DFT results

Crystal	Space group	System	Method	Remark	Result	lab value
Ga₃Al₂P₄Sb(1 0 0) slab	Imm2, #44	thickness t = 7.9 Å	BLYP	doubtful: it includes the strain energy of another functional's geometry	surface energy 0.54 J/m^2	-
PtPd₆Au₂(1 0 0) slab	C2/m, #12	thickness t = 8.3 Å	HSE06	-	D(E) averaged from about 0.2 eV below to about 0.2 eV above E_F 0.838 states/eV per atom	-
Na₂SnI₂Cl₂	Cmmm, #65	-	LDA	-	formation energy per atom -1.41 eV/atom	-
AgZn₂GaSe₄	Pm, #6	point defect Sn_Ga, 1 out of 4	LDA	doubtful: it includes the strain energy of another functional's geometry	energy of substitution 1.10 eV	-
Be4B	P4/nmm	(100) surface, 8.3 Å film	r2SCAN	-	vacuum work function 4.90 eV	-
Hf₅TiRh₈In₂	P2/m, #10	-	HISS	-	D(E) averaged from about 0.4 eV below to about 0.4 eV above E_F 0.450 states/eV per atom	-
Ti₂Si₃	P6₃/mmc, #194	point defect Zr_Ti, 1 out of 16	vdW-DF-C09	-	D(E) averaged from about 0.4 eV below to about 0.4 eV above E_F 0.547 states/eV per atom	-
1T-PdSe₂(11-20) slab	-	thickness t = 5.6 Å	HSE06	-	vacuum work function 5.56 eV	PdSe2 (puckered pentagonal layered, Pbca): work function = 4.88 eV (film, 20 layers, Kelvin probe force microscopy)
NaLiBe₂P₂(11-20) slab	P-3m1, #164	thickness t = 7.3 Å	PBEsol+D3(BJ)	doubtful: it includes the strain energy of another functional's geometry	surface energy 1.21 J/m^2	-
hexagonal perovskite Ba₅Ta₄O₁₅	-	point defect Re_Ta (3-fold site), 1 out of 4	r2SCAN+rVV10	-	theoretical widest DOS gap near the Fermi level E_F 2.267 eV; theoretical electronic gap between occupied and empty levels 0.000 eV	undoped Ba5Ta4O15 (hexagonal layered perovskite, P-3m1): optical gap = 3.97 eV (powder, 298 K, UV-vis diffuse reflectance)
Y₂Cu₆Al	P-3m1, #164	-	PBEsol	-	bulk modulus B_0 108 GPa	-
Cu₂CdSiSSe₃	Cm, #8	-	HSE06	-	theoretical energy gap 1.75 eV	-
SrMgCu₂	P6₃/mmc, #194	-	HSE06	-	D(E) averaged from about 0.4 eV below to about 0.4 eV above E_F 0.399 states/eV per atom	-
Au₄In₃Sb	Pmm2, #25	point defect Hg_Au (next to 2 Au, 3 In and 4 Sb), doped with 12.5% mercury	N12	doubtful	D(E) averaged from about 0.4 eV below to about 0.4 eV above E_F 0.382 states/eV per atom	-
RhCu₂	P-3m1, #164	-	PBEsol	-	D(E) averaged from about 0.4 eV below to about 0.4 eV above E_F 0.776 states/eV per atom	-
CdGa5Al5O16	Cm	neutral O vacancy (site 4 of 12), 27-atom cell, from the pure elements	MACE-MPA-0 (machine-learned potential)	-	E_f 5.87 eV	-
Ca₃Hf₂TaN₆(1 0 0) slab	C2/m, #12	thickness t = 20.8 Å	HSE06	-	theoretical energy gap 0.00 eV	-
Ru2NiCuAl4	I4mm	-	r2SCAN	-	theoretical energy gap 0.00 eV	-
Sn₂Te₃	Pnma, #62	nanosheet, 1 layer thick	vdW-DF3-opt2	-	formation energy per atom -0.05 eV/atom	-
NaHClBr	Cm	S substituting for Br, 1 in 9	RS-DDH	-	theoretical electronic gap between occupied and empty levels 4.195 eV; net spin magnetization integrated over the cell 1 μ_B; max. atomic spin moment m_s 0.524 μ_B	-
Zr₈Ga₄BC₃	R-3m, #166	-	HSE06	doubtful: it includes the strain energy of another functional's geometry	formation energy per atom -0.79 eV/atom	-
V₂Pd(1 0 0) slab	P4/nmm, #129	thickness t = 4.4 Å	HSE06	-	theoretical energy gap 0.00 eV	-
Ni₃B(1 0 0) slab	Cmcm, #63	thickness t = 5.4 Å	HSE06	doubtful: it includes the strain energy of another functional's geometry	surface energy 2.62 J/m^2	-
YAgS₂	P-42₁m, #113	-	BEEF-vdW	-	electron effective mass 0.42 m0	-